r2SCAN predicts that CaLaMgO₆Sb (Pc, monoclinic) has a density of 5.68 g cm⁻³ and a cohesive energy of 5.58 eV/atom.

r2SCAN predicts that CaO₄Tm₂ (Fd-3m, cubic) has a LTC in the direction of easiest heat flow at 600 K from the phonon Boltzmann equation at the r2SCAN level of 7.19 W m⁻¹ K⁻¹.

r2SCAN, with independent particles gives Ti3Sn7O20 (Cmmm) (gap: own, wavelength: 633, height: 127) a max. principal RI (λ = 633 nm) of 2.38.

r2SCAN+rVV10 predicts that hafnium indium carbide MAX phase has a compression modulus of 143 GPa.

r2SCAN predicts that Hf₄MgN₅ (I4/m, tetragonal) has a shear elastic modulus of 183 GPa and a Young modulus of 444 GPa.

r2SCAN+rVV10 predicts that Ni₂Sc₇Te₂ (Imm2, orthorhombic) has a density of 4.87 g cm⁻³, an energy above the lowest-energy combination of other phases of 7 meV atom⁻¹, a cohesive energy of 4.73 eV/atom and an electronic density of states at the Fermi level N(EF) of 0.74 per eV per atom.

r2SCAN+rVV10 gives ordered InTe₀.₅S₂.₅ (P1, triclinic) a theoretical bandgap energy of 2.0 eV.

strained cells' levels (r2SCAN, without spin-orbit coupling) gives In₃S₆Sc (I4₁/amd, tetragonal) (temperature: 900, bands: hse06, carriers: holes, doping: 19) a deformation potential E_def of the valence band of 2.3 eV.

r2SCAN gives the ordered Sn₀.₇₅Si₀.₂₅O₂ (011) surface (Immm, orthorhombic) an E_surf of 1.3 J/m2.

r2SCAN gives the HfRh₂Sc (111) surface (Fm-3m, cubic) an E_vac − EF of 3.3 eV.

r2SCAN+rVV10 predicts that the aluminum monosulfide (11-20) surface (R3m, rhombohedral) has an E_surf of 1.0 J/m2.

TASK predicts that Dion–Jacobson Nb₃O₁₀RbSr₂ has an excess of the minimum direct energy gap over Eg (DFT, TASK functional) of 0.32 eV.

r2SCAN gives AlEr₂S (Cmcm, orthorhombic) a phonon mean free path at 50% cumulative lattice thermal conductivity at room temperature (BTE, r2SCAN) of 66.2 nm and a relative weight of four-phonon processes in the scattering of heat-conducting phonons at room temperature (r2SCAN Boltzmann transport) of 13.5 %.

r2SCAN predicts that N₈Sc₅Zr₃ (R-3m, rhombohedral) has a shear elastic modulus of 175 GPa and a Young modulus of 420 GPa.

r2SCAN predicts that GeLiPr (P4/nmm, tetragonal) has a heat of formation of -0.8 eV/atom.

r2SCAN gives half-Heusler BiNdPd an e-ph coupling parameter for 0.05 doped holes per atom using the r²SCAN functional of 0.12, a r2SCAN logarithmically averaged phonon energy ħω_log at a doping of 0.05 holes per atom of 12.2 meV, a r2SCAN superconducting transition temperature from anisotropic theory with 0.05 holes per atom of 0.0 K and a r2SCAN superconducting transition temperature at a doping of 0.05 holes per atom of 0.0 K.

r2SCAN+rVV10 gives GaGeLi (P6₃mc, hexagonal) a compression modulus of 63 GPa.

r2SCAN+U predicts that Ca₂F₈U (I4/mmm, tetragonal) has a heat of formation of -4.1 eV/atom.

r2SCAN predicts that BeCa₂Pd₆ (Fm-3m, cubic) has a λ × mean-squared phonon energy of 71.6 meV² and a r2SCAN logarithmically averaged phonon energy ħω_log, with the spin-orbit coupling correction if any of 14.0 meV.

r2SCAN predicts that the Ga₄Ni₃Pt (01-12) surface (R3, rhombohedral) (spin-unpolarized) has an E_surf of 1.6 J/m2.

r2SCAN predicts that the Se₃SrV (100) surface (P2₁, monoclinic) (remark: perhaps lowered by a distortion) has an E_surf of 0.3 J/m2.

r2SCAN predicts that the (001) surface of WGe2 (Pnma) has an E_vac − EF of 4.7 eV.

r2SCAN+U predicts that MgTa4VO12 (P1) has a V/N of 12 Å³/atom.

PBE0 gives n = 2 Ruddlesden–Popper O₇Sr₃Ti₂ a low-frequency dielectric constant of 172. In experiments on it, the static permittivity is 57.9 (Ruddlesden-Popper n=2, ceramic, 300 K, dielectric measurement).

r2SCAN predicts that niobium tin carbide MAX phase has a V/N of 16 Å³/atom.

r2SCAN gives AlV₂ (I4/mmm, tetragonal) a V/N of 14 Å³/atom.

r2SCAN+rVV10 gives GeTe₄Zr (Cmc2₁, orthorhombic) a lattice thermal conductivity along the a axis at room temperature from the Boltzmann transport equation with r2SCAN of 7.42 W m⁻¹ K⁻¹, a component of the lattice thermal conductivity tensor along b at room temperature (DFT-r2SCAN, BTE) of 1.03 W m⁻¹ K⁻¹, a lattice thermal conductivity along [001] at room temperature obtained by solving the BTE with r2SCAN force constants of 2.69 W m⁻¹ K⁻¹, a phonon mean free path at 50% cumulative lattice thermal conductivity at room temperature (BTE, r2SCAN) of 50.8 nm, an average lattice thermal conductivity κL at room temperature without isotope scattering (Boltzmann transport equation, r2SCAN) of 3.79 W m⁻¹ K⁻¹ and a relative weight of four-phonon processes in the scattering of heat-conducting phonons at room temperature (r2SCAN Boltzmann transport) of 4.7 %.

r2SCAN+U predicts that Cr₃O₂₄Ta₈ (P2/m, monoclinic) has a density of 8.14 g cm⁻³, an energy above the lowest-energy combination of other phases of 30 meV atom⁻¹ and an electronic density of states at the Fermi level N(EF) of 0.04 per eV per atom.

r2SCAN gives Cd₂HPd₆ (Fm-3m, cubic) a heat of formation of -0.3 eV/atom.

HSE06 predicts that stannite CuInS₄Zn₂ has a theoretical minimum direct energy gap of 2.05 eV.

PBEsol, for the best-conducting or the mean polarisation predicts that LaSrTe₂ (R-3m, rhombohedral) (wavelength: 1064, thickness: 10) has a lowest plasmon energy for the most conductive or the average polarisation of 1.22 eV.

HSE06 predicts that W5N6 (P63/mcm) has a density of 14.60 g cm⁻³ and an energy above the lowest-energy combination of other phases of -1 meV atom⁻¹.